DFT results

When Sr₂B₂O₅ (space group P2₁/c) is calculated with r²SCAN (remark: without LO-TO splitting), the maximum zone-center phonon frequency (no LO-TO splitting) is 1379 cm-1.
We ran r²SCAN on CuMnZrS₄ (space group Imma) (remark: without LO-TO splitting) and found that its maximum zone-center phonon frequency (no LO-TO splitting) is 377 cm-1.
When TaNiP (space group Pnma) is calculated with r²SCAN (remark: without LO-TO splitting), the maximum zone-center phonon frequency (no LO-TO splitting) is 419 cm-1.
We ran r2SCAN+rVV10 on SrLaAgSe₃ (space group Cmcm) (remark: has imaginary modes; without LO-TO splitting) and found that its maximum zone-center phonon frequency (no LO-TO splitting) is 178 cm-1.
We ran r2SCAN+U+rVV10 on CoO2 (space group C2/m) (remark: without LO-TO splitting) and found that its maximum zone-center phonon frequency (no LO-TO splitting) is 614 cm-1.
When Ca3CoRhO6 (space group P-1) is calculated with r2SCAN+U (remark: without LO-TO splitting), the maximum zone-center phonon frequency (no LO-TO splitting) is 662 cm-1.
We ran r2SCAN+rVV10 on Pb₂Ti₃O₈ (space group C2/m) (remark: without LO-TO splitting) and found that its maximum zone-center phonon frequency (no LO-TO splitting) is 684 cm-1.
We ran r²SCAN on MgInAlS₄ (space group I-4) (remark: without LO-TO splitting) and found that its maximum zone-center phonon frequency (no LO-TO splitting) is 450 cm-1.
When BaSeF (space group C2/m) is calculated with r2SCAN+rVV10 (remark: without LO-TO splitting), the maximum zone-center phonon frequency (no LO-TO splitting) is 288 cm-1.
When TiTaN2 (space group P4/mmm) is calculated with r²SCAN (remark: has imaginary modes; without LO-TO splitting), the maximum zone-center phonon frequency (no LO-TO splitting) is 532 cm-1.
We ran r2SCAN+rVV10 on Cs3SbO3 (space group P213) (remark: without LO-TO splitting) and found that its maximum zone-center phonon frequency (no LO-TO splitting) is 664 cm-1.
When SrNi₂(PO₄)₂ (space group P-1) is calculated with r2SCAN+U (remark: without LO-TO splitting), the maximum zone-center phonon frequency (no LO-TO splitting) is 1149 cm-1.
When CaEr₂S₄ (space group Pnma) is calculated with r²SCAN (remark: without LO-TO splitting), the maximum zone-center phonon frequency (no LO-TO splitting) is 331 cm-1.
In the lab, Bi2Te2Se (R-3m) shows a highest zone-centre phonon of 154.6 cm⁻¹ (ordered tetradymite, quintuple layers Te-Bi-Se-Bi-Te, single crystal, 10 K, Raman scattering). When tetradymite-type Bi₂Te₂Se is calculated with r2SCAN+rVV10 (remark: without LO-TO splitting), the maximum zone-center phonon frequency (no LO-TO splitting) is 155 cm-1.
We ran r2SCAN+rVV10 on Na₃ErCl₆ (space group P2₁/c) (remark: without LO-TO splitting) and found that its maximum zone-center phonon frequency (no LO-TO splitting) is 281 cm-1.
In experiments on Si (Fd-3m), the highest zone-centre phonon is 520.9 cm⁻¹ (Raman). When open-framework Si (Si24) is calculated with r²SCAN (remark: without LO-TO splitting), the maximum zone-center phonon frequency (no LO-TO splitting) is 536 cm-1.